DFT results

Ca2Ag2Ni7Au (space group Pm) by MACE-MPA-0 (machine-learned potential) → V/N 15.1 Å³ per atom
cubic neptunium monophosphide (space group Fm-3m) by DFT (PBEsol) → V/N 21.0 Å³ per atom
MgO (space group Pm-3m), at 12 GPa by DFT (PBEsol) → directionally averaged hole effective mass (harmonic mean) 1.092 m0
triclinic C6H3I2NSe3 (space group P-1) by r2SCAN+D3(BJ) → ΔH_f 0.21 eV per atom
orthorhombic strontium silicide (Sr2Si3) (space group Cmcm) by PET-OMat-S (machine-learned potential) → V/N 24.8 Å³ per atom
chalcopyrite AgInS2 (space group I-42d) by PET-OMat-S (machine-learned potential) → V/N 25.2 Å³ per atom; vs measured: volume = 24.16 Å³/atom (diffraction)
orthorhombic C6H15Cl3CuN2O (space group Pna2_1) by DFT-LDA (remark: doubtful: the run may have ended in a false, metastable or unconverged electronic or spin state) → net magnetic moment μ 0.00 μ_B/atom
hexagonal scandium oxide (space group P6_3mc), pressure: 12 GPa by r2SCAN meta-GGA → unit-cell edge length a 6.984 angstrom, lattice parameter c 5.124 angstrom, calculated density 4.231 g/cm³, average nearest-neighbor distance 1.989 angstrom, average first-shell bond length around the Sc site 2.202 angstrom; vs measured: Sc2O3 (Ia-3) at ambient pressure: density = 3.9 g/cm³
tetragonal Nb-Ni-Co compound NbNiCo2 (space group P4/mmm) by AM05 (remark: doubtful: it includes the strain energy of another functional's geometry) → ΔH_f -0.22 eV per atom
CrAs3Se6S2 (space group C2/m) by HSE06 hybrid DFT → net magnetic moment μ 0.20 μ_B/atom
beta-CuCNS (space group R3m) by r2SCAN meta-GGA → computed smallest direct gap 2.834 eV; vs measured: CuCNS (rhombohedral beta-CuCNS, R3m): smallest direct gap = 3.84 eV (film, UV-vis absorption)
Pd8CuAuIn6 (space group I4/mmm) by DFT (PBEsol) → computed bandgap energy 0.00 eV